Simulation summary

A 2D slab of 4H-GaSe (thickness of 2 layers) was studied in PET-OMAD-S+D3(BJ) (machine-learned potential), where its cleavage energy equals 0.5 J m⁻².

A neutral vacant O site (Va_O) (site 8 of 8) in HfZrTi₂O₈ (No. 6) (24-site supercell) was studied in HSE06, where its computed largest spacing between adjacent energy levels near the Fermi level equals 3.598 eV and its computed E_LUMO − E_HOMO equals 1.127 eV.

The (101) surface of C16 Zr2Ni (I4/mcm) (4.1 Å film) was studied in PW91, where its computed bandgap equals 0.0 eV. Measurements on bulk Zr2Ni (I4/mcm) find a band gap of 0 eV (a metal, no gap).

Within optB86b-vdW, the (0001) facet of LiHg₃ (No. 194) (9.4 Å thick film) is found to have an electron work function of 4.2 eV.

Within PBE, a neutral vacant S site (Va_S) in CuInSSe (No. 160) (28-atom cell, μ_i = μ_i(pure element)) is found to have a formation energy E_f of 0.9 eV.

The (110) facet of RuFe₂Ni (No. 123) (8.4 Å thick film) was studied in r2SCAN, where its electron work function equals 4.8 eV.

Within r²SCAN+rVV10, a neutral vacant Sc site (Va_Sc) (site 2 of 2) in GaSc₃O₆ (No. 148) (40-atom cell, μ_i = μ_i(pure element)) (remark: doubtful: it includes the strain energy of another functional's geometry) is found to have a formation energy E_f of 13.3 eV.

Within LDA, a 2D slab of MoSeTe (No. 12) (thickness of 2 layers) is found to have an electron affinity χ of 4.2 eV.